* Cr2N [Pbcn]: hybrid DFT (HSE06) calculated minimum direct energy gap 0.82 eV
* Rb3NaV2Br9 [C2/m]: hybrid DFT (HSE06) calculated minimum direct energy gap 0.84 eV
* Mn2GaCrO6 [P1]: hybrid DFT (HSE06) calculated minimum direct energy gap 2.59 eV
* EuBrCl [Pnma]: hybrid DFT (HSE06) calculated minimum direct energy gap 3.27 eV
* Cd3(BO3)(PO4) [Pna21]: hybrid DFT (HSE06) calculated minimum direct energy gap 4.02 eV, calculated band gap in the presence of spin-orbit coupling 3.91 eV
* Na3PrTb2Te6 [C2/m]: r2SCAN+rVV10 (remark: 4f levels left out) calculated minimum direct energy gap 1.97 eV, calculated band gap in the presence of spin-orbit coupling 1.10 eV, calculated SOC-corrected minimum direct gap 1.84 eV
* Rb2CrCl2F4 [I4/mmm]: hybrid DFT (HSE06) calculated minimum direct energy gap 2.65 eV
* NaPbErCl6 [P-31c]: hybrid DFT (HSE06) (remark: 4f levels left out) calculated minimum direct energy gap 5.17 eV
* Y5O4(SeO3)2Cl3 [C2/m]: DFT (r2SCAN) calculated minimum direct energy gap 4.56 eV
* ordered Ga0.25Al0.75N [Cm]: hybrid DFT (HSE06) calculated minimum direct energy gap 4.89 eV, calculated band gap in the presence of spin-orbit coupling 4.89 eV [experimental value: Ga0.25Al0.75N (alloy, wurtzite, P63mc): band gap = 5.25 eV (film, 300 K, deep-UV photoluminescence)]
* FrTl4F5 [C2/m]: hybrid DFT (HSE06) calculated minimum direct energy gap 4.07 eV, calculated band gap in the presence of spin-orbit coupling 3.87 eV, calculated SOC-corrected minimum direct gap 3.90 eV
* Na6Si2Se7 [C2/c]: hybrid DFT (HSE06) calculated minimum direct energy gap 3.35 eV, calculated band gap in the presence of spin-orbit coupling 3.30 eV
* Sr4NpN4 [C2/m]: hybrid DFT (HSE06) calculated minimum direct energy gap 0.67 eV
* RbPaS3 [Pm-3m]: hybrid DFT (HSE06) calculated minimum direct energy gap 2.13 eV, calculated band gap in the presence of spin-orbit coupling 1.89 eV, calculated SOC-corrected minimum direct gap 1.89 eV
* C8H8N2O2S4Zn [P-1]: hybrid DFT (HSE06) calculated minimum direct energy gap 3.90 eV, calculated band gap in the presence of spin-orbit coupling 3.85 eV
* NaV(HPO4)2 [C2/c]: hybrid DFT (HSE06) calculated minimum direct energy gap 3.37 eV
* (O2)Sb(Cl2)F6 [P-1]: r2SCAN+rVV10 calculated minimum direct energy gap 1.09 eV, calculated band gap in the presence of spin-orbit coupling 1.08 eV
* TlIrIO6 [P312]: hybrid DFT (HSE06) calculated minimum direct energy gap 1.58 eV
* K2Na2Sm4Ta2O13 [C2/c]: hybrid DFT (HSE06) (remark: 4f levels left out) calculated minimum direct energy gap 5.57 eV, calculated band gap in the presence of spin-orbit coupling 5.56 eV, calculated SOC-corrected minimum direct gap 5.56 eV
* C12H18Cd3N12O2S4 [P-1]: hybrid DFT (HSE06) calculated minimum direct energy gap 4.66 eV, calculated band gap in the presence of spin-orbit coupling 4.66 eV
* CaCu3Ge4O12 [Im-3]: hybrid DFT (HSE06) calculated minimum direct energy gap 4.02 eV
* PdSnF6 [P-31c]: hybrid DFT (HSE06) calculated minimum direct energy gap 4.21 eV
* Sc2CHF [P3m1]: hybrid DFT (HSE06) calculated minimum direct energy gap 2.31 eV, calculated band gap in the presence of spin-orbit coupling 1.94 eV
* Ba2SrCa3Te6 [C2/m]: hybrid DFT (HSE06) calculated minimum direct energy gap 2.39 eV, calculated band gap in the presence of spin-orbit coupling 1.92 eV, calculated SOC-corrected minimum direct gap 2.12 eV